## BiSe (space group Fm-3m), at 3 GPa
GGA-PBEsol results
volume: 27.5 Å³ per atom
experiment: BiSe (Fm-3m) at ambient pressure: volume = 26.87 Å³/atom (diffraction)

## altaite (PbTe), -1.5% (110) biaxial strain
GW (G0W0 from PBE) results
computed band gap: 0.98 eV
experiment: unstrained PbTe (rock salt, Fm-3m): band gap = 0.31 eV (300 K)

## antifluorite K<sub>2</sub>Se
GLLB-SC results
electron effective mass: 0.41 electron masses

## HfNi<sub>2</sub>Si<sub>2</sub> (space group I4/mmm), +0.8% (001) biaxial strain
GGA-PBEsol results
density of states within about 0.2 eV of the Fermi level: 0.518 states/eV per atom

## HfZrN<sub>2</sub> (space group P-6m2), -1% (0001) biaxial strain
rSCAN results
density of states within about 0.2 eV of the Fermi level: 0.263 states/eV per atom

## Cs<sub>2</sub>AgBiSb<sub>2</sub> (space group P-4m2)
PET-MAD-S 1.6 (machine-learned potential) results
formation energy: -0.36 eV per atom

## Ga<sub>2</sub>AlP<sub>3</sub> (space group I-4m2)
GLLB-SC results
computed smallest direct gap: 2.902 eV

## Si (space group Ia-3)
MACE-MPA-0 (machine-learned potential) results
transverse speed of sound in a polycrystal: 4.441 km/s
elastic Debye temperature: 552.9 K
experiment: Debye temperature = 517 K (polycrystal, calorimetric, low-temperature heat capacity); Si (Fd-3m): transverse speed of sound = 5.41 km/s